First-principles data

Q: What does PET-MAD-S 1.6 (machine-learned potential) give for Ti3AlSi2 (P63/mmc)?
A: The atomic volume is 17.0 Å³ per atom.

Task: estimate the revPBE result for ordered Zr0.75Ti0.25O2 (P-4m2, #115).
Answer: atomic volume 11.5 Å³ per atom

Q: What does EAM (force field) give for PtFeNi6 (Fm-3m) (-0.75% biaxial strain in the (001) plane)?
A: The atomic volume is 11.0 Å³ per atom.

Q: What does rigid-ion Morse (force field) give for Mg5ZnO6 (C2/m, #12) (biaxially strained by +1% in the (001) plane)?
A: The atomic volume is 9.6 Å³ per atom.

Task: estimate the DFT (LDA) result for Ga6PAs3Sb2 (Cm, #8).
Answer: atomic volume 20.2 Å³ per atom

Q: What does PET-OMat-S (machine-learned potential) give for In2Ga2SbAs3 (R3m)?
A: The atomic volume is 28.4 Å³ per atom.

Task: estimate the DFT (PBE) result for NiAs-type CrSb (15 GPa).
Answer: atomic volume 18.2 Å³ per atom
In experiments on CrSb (P63/mmc) at ambient pressure, the volume is 19.88 Å³/atom (diffraction).

Q: What does MEAM (force field) give for L11 PtCu (uniaxial [0001] strain of -1%)?
A: The atomic volume is 13.8 Å³ per atom.

Q: What does CHGNet 0.3.0 (machine-learned potential) give for TiPt6Si6 (P6/mmm) (at 10 GPa)?
A: The atomic volume is 14.8 Å³ per atom.

Q: What does DFT (PBEsol) give for CdZnGa4O8 (F-43m) (+2% uniaxial strain along [001])?
A: The atomic volume is 11.0 Å³ per atom.

Task: estimate the GFN1-xTB (tight binding) result for Si3GeSn2 (Imm2, #44) (biaxially strained by -1% in the (001) plane).
Answer: atomic volume 25.3 Å³ per atom

Task: estimate the PET-OMat-S (machine-learned potential) result for TiTaNbC3 (P3m1, #156).
Answer: atomic volume 11.0 Å³ per atom

Q: What does MACE-MPA-0 (machine-learned potential) give for B2 NiAl (biaxially strained by -1.5% in the (001) plane)?
A: The atomic volume is 11.9 Å³ per atom.
In experiments on unstrained NiAl (Pm-3m), the volume is 11.96 Å³/atom (diffraction).

Task: estimate the DFT (LDA) result for ordered Ge0.25Si0.75 (P3m1, #156) (biaxially strained by +1% in the (10-10) plane).
Answer: atomic volume 20.6 Å³ per atom

Q: What does DFT (PBEsol) give for ordered Sn0.25Si0.75C (P-43m, #215)?
A: The atomic volume is 11.6 Å³ per atom.

Q: What does SevenNet-0 (machine-learned potential) give for ZrVSi4 (P2/c, #13)?
A: The atomic volume is 14.7 Å³ per atom.

Task: estimate the DFT (r2SCAN) result for Ti8CN3 (P2/m, #10) (uniaxial [010] strain of +1.5%).
Answer: atomic volume 12.6 Å³ per atom

Task: estimate the SevenNet-0+D3(BJ) (machine-learned potential) result for Ge2O3H2 (R-3, #148).
Answer: atomic volume 13.3 Å³ per atom

Q: What does rev-vdW-DF2 give for W2SSeTe2 (P3m1, #156) (biaxially strained by -1.5% in the (0001) plane)?
A: The atomic volume is 21.7 Å³ per atom.

Task: estimate the GFN1-xTB (tight binding) result for HfTi3N4 (C2/m).
Answer: atomic volume 9.4 Å³ per atom

Q: What does optB86b-vdW give for MgCd5Se3Te3 (P3m1)?
A: The atomic volume is 31.6 Å³ per atom.

Q: What does DFT (PBEsol) give for Si-III?
A: The atomic volume is 18.0 Å³ per atom.
When it is measured, the volume is 18.26 Å³/atom (diffraction).

Q: What does DFT (r2SCAN) give for Ag3In3Bi2 (Pm, #6) (4.5 GPa)?
A: The atomic volume is 22.9 Å³ per atom.

Q: What does PET-OMat-S (machine-learned potential) give for SrAgOF (P4/nmm, #129) (8 GPa)?
A: The atomic volume is 14.6 Å³ per atom.

Task: estimate the DFT (r2SCAN) result for NbLi (Pmma, #51).
Answer: atomic volume 17.6 Å³ per atom

Q: What does rev-vdW-DF2 give for Ga4N3Sb (P3m1, #156)?
A: The atomic volume is 15.5 Å³ per atom.

Q: What does PET-MAD-S 1.6+D3(BJ) (machine-learned potential) give for α-Si3N4 (biaxially strained by +0.8% in the (11-20) plane)?
A: The atomic volume is 10.5 Å³ per atom.
Measurements on unstrained Si3N4 (P31c) find a volume of 10.49 Å³/atom (diffraction).

Task: estimate the WC result for HfNb2N3 (P2/m) (at 15 GPa).
Answer: atomic volume 10.5 Å³ per atom

Task: estimate the DFT (PBE) result for YLuAl2O6 (P-3m1, #164) (biaxially strained by -1.6% in the (0001) plane).
Answer: atomic volume 11.5 Å³ per atom

Q: What does DFT (PBEsol) give for TiNb4VN6 (Pmm2, #25) (8 GPa)?
A: The atomic volume is 9.8 Å³ per atom.

Q: What does DFT (PBEsol) give for AgBiO2 (C2/m, #12) (uniaxial [001] strain of +2.4%)?
A: The atomic volume is 18.2 Å³ per atom.

Q: What does PBE+D3(BJ) give for SnHf2MoS8 (P3m1)?
A: The atomic volume is 20.5 Å³ per atom.